Computed values

BNa₂O₃Rb (Pmmn) by DFT (r2SCAN) → bulk modulus 54 GPa
distorted infinite-layer CaFeO₂ by HSE06 fit to orders, Monte Carlo (remark: classical, and 399 K with the quantum factor) → Néel temperature by the fit to orders in HSE06 266 K [experiment: Néel temperature = 420 K]
F₆Mg₂Pb (P-31m) by hybrid DFT (HSE06) → computed least direct gap 6.80 eV, computed band gap with spin-orbit coupling 6.13 eV
BaMo₄O₁₆Sb₂ (C2/c) by r2SCAN+rVV10 → magnetic moment 0.00 μB/atom